{"formula": "6R-TaS2", "case": "Te_{S} defect (site 1 of 4), 1 in every 16 substituted", "xc": "PET-OMat-S (machine-learned potential)", "remark": "doubtful: it includes the strain energy of another functional's geometry", "substitution energy [eV]": 1.2}
{"formula": "Y2C(11-20) surface", "sg": "#164", "case": "7.1 Å slab", "experimental value": "bulk Y2C (R-3m): band gap = 0 eV (metallic, no gap)", "xc": "r2SCAN+SOC", "calculated band-gap energy [eV]": 0.0}
{"formula": "Ca2PbBr6(10-10) surface", "sg": "#162", "case": "18.9 Å slab", "xc": "HSE06 hybrid DFT", "ionization potential [eV]": 7.0}
{"formula": "LaPdP(11-20) surface", "sg": "#194", "case": "6.3 Å slab", "xc": "HSE06 hybrid DFT", "CBM depth below vacuum [eV]": 3.2}
{"formula": "ordered In0.25Ga0.75N", "sg": "#115", "case": "neutral Ga_{In} defect, 32-atom supercell", "experimental value": "In0.25Ga0.75N (alloy, P63mc): band gap = 2.55 eV (film, 105 nm, 295 K, optical transmission)", "xc": "M06-SX", "calculated largest gap near EF [eV]": 2.472, "calculated gap between the highest occupied and lowest unoccupied levels [eV]": 2.472}
{"formula": "Mn3Fe3Co2Ni4", "sg": "#99", "case": "Pt_{Co} defect (next to 4 Co, 4 Fe and 4 Mn), dopant: Pt, 25%", "xc": "DFT (PBEsol)", "unit cell dimension a [Å]": 2.459, "c-axis length [Å]": 21.30, "average nearest-neighbor distance at the 12-coordinate dopant site [Å]": 2.522, "change in average atomic volume [%]": 2.446}
{"formula": "NiSe4S2F2", "sg": "Cm", "xc": "N12-SX", "remark": "doubtful: it includes the strain energy of another functional's geometry", "mixing energy relative to NiS6F2 and NiSe6F2 in the P-1 structure [meV atom⁻¹]": 21.81}
{"formula": "Al7N4P3", "sg": "#8", "case": "Se_{P} defect (site 3 of 3), 1 in every 6 substituted", "xc": "r2SCAN meta-GGA", "unit cell dimension a [Å]": 14.70, "cell parameter along the b axis [Å]": 3.399, "c-axis length [Å]": 8.403, "average nearest-neighbor distance at the 4-coordinate dopant site [Å]": 2.430, "change in average atomic volume [%]": 0.843}
{"formula": "URhGa5", "sg": "#123", "xc": "OFR2", "density of states within about 0.4 eV of the Fermi energy [states/eV per atom]": 0.824}
{"formula": "MgTiIrGa", "sg": "#216", "case": "Ta_{Ti} defect, 1 in every 16 substituted", "xc": "vdW-DF-C09", "remark": "doubtful: it includes the strain energy of another functional's geometry", "substitution energy [eV]": 1.6}
{"formula": "WTiC2(10-10) surface", "sg": "#157", "case": "5.9 Å slab", "xc": "r2SCAN+SOC", "density of states within about 0.2 eV of the Fermi energy [states/eV per atom]": 0.591}
{"formula": "AgCu9", "sg": "#65", "xc": "DFT (PBEsol)", "Debye temperature ΘD from the average sound velocity [K]": 352.1}